## monoclinic AlGaHfMoO8 [Cm], +1.2% biaxial strain in the (010) plane
vdW-DF-C09 results
remark: doubtful
hole mass (harmonic mean over directions): 5.491 m_e

## Cu2O [Pn-3m], +6.75% shear strain between [001] and [110]
GW (G₀W₀@PBE) results
calculated band gap: 1.19 eV
experiment: unstrained Cu2O (cuprite, Pn-3m): band gap 2.17 eV (single crystal, 1.2 K, optical absorption)

## tetragonal tin monophosphide, -2% biaxial strain in the (001) plane
PBE results
strain normal to the (001) plane: 1.679 %

## orthorhombic B4N3P [Imm2]
PBE+D3(BJ) results
volume: 10.5 Å³/atom

## orthorhombic AlNb5Ru7Ti [Amm2], +3% uniaxial strain along [010]
PBE results
longest distance from Nb to its first shell of neighbours: 3.347 Å
mean transverse strain: -1.004 %

## orthorhombic O4TiW [Cmmm], +1.5% biaxial strain in the (001) plane, other dimensions held
revPBE results
density of states within about 0.2 eV of the Fermi level: 0.665 states/eV per atom
energy relative to the unstrained cell: 7.979 meV/atom
mean in-plane stress, positive in tension: 7.101 GPa

## rock-salt LiCl [Fm-3m], +2% biaxial strain in the (001) plane
CHGNet 0.3.0 (machine-learned potential) results
energy relative to the unstrained cell: 1.836 meV/atom
mean in-plane stress, positive in tension: 0.684 GPa

## monoclinic Bi3N8V3 [Pm], -1.2% uniaxial strain along [100]
vdW-DF-C09 results
calculated smallest direct gap: 0.752 eV